First-principles data

formula; symmetry; case; method; result; experiment
tetragonal ordered Ta0.75Nb0.25Co2; P-4m2, no. 115; neutral Nb-on-Ta antisite defect (Nb_Ta) (next to 12 Co and 4 Ta), 24 atoms per supercell; r2SCAN; "mean outward shift of the defect site's first shell of neighbours 0.002 Å; largest shift of a host atom 0.013 Å"; -
Y5Sc3P8; R-3m; -; HSE06; calculated band gap 0.00 eV; -
orthorhombic tin monosulfide; Pnma, no. 62; Ca substituting for Sn (Ca_Sn), 1 of 16 replaced; BLYP; "calculated widest gap near the Fermi level 1.150 eV; calculated gap between filled and empty levels 1.150 eV"; undoped SnS (orthorhombic (GeS-type, Pnma)): band gap = 1.16 eV (single crystal, 20 K, x-polarised optical absorption)
tetragonal Ba4SnP(101) surface; P4/mmm, no. 123; thickness t = 18.2 Å; SCAN+rVV10; density of states within about 0.2 eV of the Fermi level 0.587 states/eV per atom; -
TiVIn; I4mm; -; HSE06; bulk modulus 106 GPa; -
trigonal ordered Zr0.5Ti1.5C; P-3m1, no. 164; neutral Zr-on-Ti antisite defect (Zr_Ti), 36 atoms per supercell; r2SCAN; "mean outward shift of the defect site's first shell of neighbours 0.049 Å; largest shift of a host atom 0.052 Å"; -
orthorhombic ditungsten carbide; Pbcn, no. 60; Mo substituting for W (Mo_W), 1 of 16 replaced; HSE06; density of states within about 0.4 eV of the Fermi level 0.384 states/eV per atom; -
monoclinic Ca2Pd6Sb(001) surface; C2/m, no. 12; thickness t = 12.1 Å; HSE06; density of states within about 0.2 eV of the Fermi level 0.321 states/eV per atom; -